DFT results

[DFT-r2SCAN] hexagonal TiCrSi [P-62m]: largest site-resolved magnetic moment = 1.73 μB, net magnetization = 0.36 T, unsigned degree of spin polarisation at EF = 60 %, min(E_non-FM) − EFM = 65 meV per magnetic atom
[r²SCAN+U] triclinic LiCrBO3 [P-1]: largest site-resolved magnetic moment = 3.10 μB, net magnetization = 0.00 T, min(E_non-FM) − EFM = -32 meV per magnetic atom
[r²SCAN+U] monoclinic KTi(SO4)2·H2O [P2_1/m] (remark: the magnetic order is undecided): largest site-resolved magnetic moment = 0.73 μB, net magnetization = 0.00 T, min(E_non-FM) − EFM = 0.0 meV per magnetic atom
[r²SCAN+rVV10] hexagonal Ba2Mn2Sb2O [P6_3/mmc]: largest site-resolved magnetic moment = 3.67 μB, net magnetization = 0.00 T, min(E_non-FM) − EFM = -109 meV per magnetic atom
[DFT-r2SCAN] tetragonal Li3RuO4 [P4_122]: largest site-resolved magnetic moment = 1.45 μB, net magnetization = 0.00 T, min(E_non-FM) − EFM = -13 meV per magnetic atom
[DFT-r2SCAN] rhombohedral LiTcO3 [R3c]: largest site-resolved magnetic moment = 0.92 μB, net magnetization = 0.00 T, unsigned degree of spin polarisation at EF = 0.0 %, min(E_non-FM) − EFM = -56 meV per magnetic atom
[r²SCAN+U] trigonal Ni2Fe2Tc2O9 [P-3c1]: largest site-resolved magnetic moment = 3.88 μB, net magnetization = 0.00 T, min(E_non-FM) − EFM = -177 meV per magnetic atom
[r²SCAN+rVV10] VOF [P41212]: largest site-resolved magnetic moment = 1.51 μB, net magnetization = 0.72 T, min(E_non-FM) − EFM = 37 meV per magnetic atom
[r²SCAN+rVV10] TiAsSe [P4/nmm] (remark: the magnetic order is undecided): largest site-resolved magnetic moment = 0.30 μB, net magnetization = 0.07 T, unsigned degree of spin polarisation at EF = 29 %, min(E_non-FM) − EFM = 0.0 meV per magnetic atom
[DFT-r2SCAN] cubic Rb2MnPdF6 [Fm-3m]: largest site-resolved magnetic moment = 3.94 μB, net magnetization = 0.23 T, min(E_non-FM) − EFM = -221.1 meV per magnetic atom
[DFT-r2SCAN] FeCoSi [P3m1]: largest site-resolved magnetic moment = 2.88 μB, net magnetization = 1.09 T, unsigned degree of spin polarisation at EF = 100 %, min(E_non-FM) − EFM = 563 meV per magnetic atom
[DFT-r2SCAN] tetragonal Sc2MnRh5B2 [P4/mbm] (remark: the magnetic order is undecided): largest site-resolved magnetic moment = 3.89 μB, net magnetization = 0.37 T, unsigned degree of spin polarisation at EF = 27 %, min(E_non-FM) − EFM = 0.0 meV per magnetic atom
[DFT-r2SCAN] hexagonal YFePt2 [P6_3/mmc]: largest site-resolved magnetic moment = 3.36 μB, net magnetization = 0.55 T, unsigned degree of spin polarisation at EF = 21 %, min(E_non-FM) − EFM = 21 meV per magnetic atom
[DFT-r2SCAN] quadruple perovskite LaCu3Fe4O12: largest site-resolved magnetic moment = 3.37 μB, net magnetization = 0.82 T, unsigned degree of spin polarisation at EF = 93 % [experiment: ordered moment 4.03 μB (for Fe, 50 K, neutron powder diffraction)]
[r²SCAN+U+rVV10] Bi2MnGaO6 [Cm] (remark: the magnetic order is undecided): largest site-resolved magnetic moment = 3.31 μB, net magnetization = 0.36 T, min(E_non-FM) − EFM = 0.0 meV per magnetic atom
[DFT-r2SCAN] Mn5F12 [C2/m]: largest site-resolved magnetic moment = 4.15 μB, net magnetization = 0.00 T, min(E_non-FM) − EFM = -2 meV per magnetic atom